{"formula": "CdZn3Se3Te", "sg": "Cm", "case": "ε_[010] = -1.2%, uniaxial", "xc": "DFT (r2SCAN)", "calculated smallest direct gap [eV]": 0.827}
{"formula": "In6PAs5", "sg": "P3m1", "case": "+1.2% biaxial strain in the (0001) plane", "xc": "r2SCAN+D3(BJ)-ATM", "calculated smallest direct gap [eV]": 0.152}
{"formula": "Sc2InN3", "sg": "P-3m1", "xc": "GW (G0W0@PBE)", "calculated smallest direct gap [eV]": 3.288}
{"formula": "Zn4S3Se", "sg": "P3m1", "xc": "GW (G0W0@PBE)", "calculated smallest direct gap [eV]": 2.776}
{"formula": "WMoS2Se2", "sg": "P3m1", "case": "+2% biaxial strain in the (0001) plane, other dimensions held", "experiment": "WMoS2Se2 (alloy, P63/mmc): optical gap 1.74 eV (nanostructure, UV-Vis absorbance)", "xc": "r2SCAN+rVV10", "remark": "doubtful: the gap is so narrow that the bands may be crossed or inverted", "calculated smallest direct gap [eV]": 0.852}
{"formula": "WMoTe4", "sg": "Cm", "case": "external pressure of 3 GPa", "xc": "r2SCAN+D3(BJ)", "calculated smallest direct gap [eV]": 1.119}
{"formula": "LaCu2InO4", "sg": "C2/m", "case": "-1% biaxial strain in the (001) plane", "xc": "DFT-PBEsol", "calculated smallest direct gap [eV]": 1.227}
{"formula": "β-NaFeO2-type zinc germanium dinitride", "case": "+3% uniaxial deformation along [010], cell otherwise fixed", "experiment": "unstrained ZnGeN2 (Pna21): band gap 3.2 eV", "xc": "DFT (LDA)", "calculated smallest direct gap [eV]": 1.596}
{"formula": "YScAlN3", "sg": "Imm2", "case": "lattice fixed to that of YScGaN3", "xc": "PBEsol0", "calculated smallest direct gap [eV]": 3.060}
{"formula": "SnSiO4", "sg": "Cmmm", "xc": "DFT-PBE", "calculated smallest direct gap [eV]": 1.496}
{"formula": "Sn2GeSiO8", "sg": "Pmmm", "case": "ε_[100] = +1.6%, uniaxial", "xc": "HSE06@PBE", "calculated smallest direct gap [eV]": 2.584}
{"formula": "BiSbS2I2", "sg": "Pmn21", "case": "+1.5% uniaxial strain along [100], other dimensions held", "xc": "HSE06+D3(BJ)", "remark": "doubtful: the step to a band edge, which was taken from another method's bands, may not hold here", "calculated smallest direct gap [eV]": 2.335}
{"formula": "tin diiodide", "case": "atomically thin sheet", "xc": "DFT-PBEsol", "calculated smallest direct gap [eV]": 2.350}
{"formula": "Mg3CdO4", "sg": "Pm-3m", "case": "biaxial ε∥ = +1%, (110) plane", "xc": "GLLB-SC", "calculated smallest direct gap [eV]": 4.619}
{"formula": "Hf3S4Se2", "case": "atomically thin sheet", "xc": "DFT-PBEsol", "calculated smallest direct gap [eV]": 0.924}
{"formula": "BaPbHfZrO6", "sg": "Pmmm", "case": "+3% biaxial strain in (001), no Poisson relaxation", "xc": "DFT-PBE", "calculated smallest direct gap [eV]": 3.421}
{"formula": "Pb2SnTiO6", "sg": "Pmm2", "xc": "GW (G0W0@PBEsol)", "calculated smallest direct gap [eV]": 3.290}
{"formula": "ZnSc2O4", "sg": "Fd-3m", "case": "biaxial ε∥ = +1%, (001) plane", "xc": "B3LYP", "calculated smallest direct gap [eV]": 5.164}
{"formula": "SnSi2", "sg": "Imm2", "xc": "GW (G0W0@PBE)", "calculated smallest direct gap [eV]": 1.121}
{"formula": "Zr2HfO6", "sg": "I4/mmm", "xc": "SCAN", "calculated smallest direct gap [eV]": 4.128}
{"formula": "tin(IV) selenide", "case": "atomically thin sheet, lattice fixed to that of SnS2", "xc": "rev-vdW-DF2", "calculated smallest direct gap [eV]": 1.000}
{"formula": "Hf2SSe3", "sg": "P3m1", "experiment": "Hf2SSe3 (alloy, P-3m1): band gap 1.35 eV (300 K, optical absorption edge)", "xc": "hybrid DFT (HSE06)", "calculated smallest direct gap [eV]": 1.988}
{"formula": "Cd4S3Se", "sg": "Pmm2", "case": "biaxial ε∥ = +1.6%, (001) plane", "xc": "WC", "calculated smallest direct gap [eV]": 0.649}
{"formula": "AlBN2", "sg": "P-6m2", "case": "at 0.5 GPa", "xc": "hybrid DFT (HSE06)", "calculated smallest direct gap [eV]": 3.608}
{"formula": "In5P3As2", "sg": "Cm", "experiment": "In5P3As2 (alloy, F-43m): band gap 0.93 eV (film, 4 K, photoluminescence)", "xc": "mBJ", "calculated smallest direct gap [eV]": 1.088}
{"formula": "KLiNb2O6", "sg": "R3", "xc": "HSE06@PBE", "calculated smallest direct gap [eV]": 5.990}
{"formula": "NaLiBa2As2", "sg": "P-62m", "case": "+3% biaxial strain in (10-10), no Poisson relaxation", "xc": "HSE06@PBE", "calculated smallest direct gap [eV]": 1.368}
{"formula": "Cs2YAgCl6", "sg": "Fm-3m", "case": "+1% biaxial strain in the (001) plane", "xc": "DFT-PBEsol", "calculated smallest direct gap [eV]": 3.993}
{"formula": "ZnPbS2", "sg": "Pmmn", "xc": "AM05", "calculated smallest direct gap [eV]": 1.092}
{"formula": "MoSeTe", "sg": "P6_3mc", "xc": "DFT-PBEsol", "calculated smallest direct gap [eV]": 1.294}
{"formula": "Sn2PtS2Se4", "case": "atomically thin sheet, in-plane εxx = εyy = +1.6%", "xc": "HSE06@PBE", "calculated smallest direct gap [eV]": 1.970}
{"formula": "GaAlN2", "sg": "Pmn2_1", "case": "+3% biaxial strain in (100), no Poisson relaxation", "xc": "PBE0@PBE", "calculated smallest direct gap [eV]": 4.282}